DFT results

Formula	Symmetry	Case	Functional	Remark	Result	expt.
cobaltous fluoride (CoF2)	P4_2/mnm, No. 136	lattice parameters set to MnF2 values	DFT-PBEsol	-	lowest zone-centre optic mode frequency (negative when imaginary) 121.7 cm-1	-
AuMnP	P-62m, No. 189	-	DFT-PBE	-	net magnetic moment μ 1.34 μB/atom	-
Ti3HfS8	Cm, No. 8	-	DFT-PBEsol	-	formation energy per atom -1.27 eV atom⁻¹	-
Co3Ag3Al2	Fmmm	-	EAM (force field)	without LO-TO splitting	ω_max(Γ) 316 cm-1	-
BaNi2PAs	I4mm	+1% biaxial strain in the (001) plane	DFT-PBEsol	-	strain perpendicular to the (001) plane -1.308 %	-
NiCo2Cu	Pmm2, No. 25	strained +3.38% in shear between [100] and [001]	DFT-PBEsol	-	calculated energy band gap 0.00 eV	-
WTa	Cmmm, No. 65	-	DFT (r2SCAN)	-	cell volume per atom 16.9 A^3/atom	-
Cd2Zn2S3Se	P3m1	+3.6% uniaxial strain along [1-100], other dimensions held	PET-OMat-S (machine-learned potential)	-	elastic strain energy 7.575 meV/atom; uniaxial normal stress (compression negative) 2.721 GPa	-
MoTaS4	P-6m2, No. 187	-	DFT-PBE	-	electronic DOS in a window of about ±0.2 eV centered on the Fermi energy 0.390 states/eV per atom	-
SiO2	C2	+1.2% shear strain between [100] and [010]	DFT-PBEsol	-	average nearest-neighbor distance 1.622 Å; minimum distance from O to its nearest neighbors 1.611 Å; maximum first-shell O–neighbour separation r_max 1.645 Å	-
Se3Cl2	P2_1/c, No. 14	uniaxial strain ε = -1.2% along [100]	r²SCAN+D3(BJ)	-	cell volume per atom 26.0 A^3/atom	-
AlGa2InSe6	R3, No. 146	(0001)-plane biaxial strain: +0.8%	DFT-PBEsol	-	lattice constant a 6.613 Å; cell length c 17.60 Å; density ρ 5.642 g/cc; average nearest-neighbor distance 2.551 Å; minimum distance from Se to its nearest neighbors 2.530 Å; maximum first-shell Se–neighbour separation r_max 2.850 Å	-
SnTiS4	-	sheet, biaxially strained in plane by -2.4%	PET-MAD-S 1.6 (machine-learned potential)	-	elastic strain energy 12.51 meV/atom; mean in-plane 2D stress (positive = tensile) -2.374 N/m	-
BiSbTe3	-	sheet, biaxially strained in plane by +3.2%	DFT-PBEsol	without LO-TO splitting	ω_max(Γ) 156 cm-1	-
CoLa2SiO6	P4/mmm, No. 123	-	PET-OMat-S (machine-learned potential)	-	isotropic shear modulus μ (Hill approximation) 83.49 GPa; Young's modulus (Voigt–Reuss–Hill average) 212.1 GPa; second-order elastic constant C11 265.6 GPa; second-order elastic constant C12 79.27 GPa; second-order elastic constant C13 102.7 GPa; second-order elastic constant C33 289.6 GPa	-
brownmillerite In2Sr2O5	Ima2, No. 46	uniaxial strain ε = -1% along [001]	DFT-PBE	-	cell volume per atom 16.0 A^3/atom	unstrained In2Sr2O5 (Ima2): volume 15.46 Å³/atom (diffraction)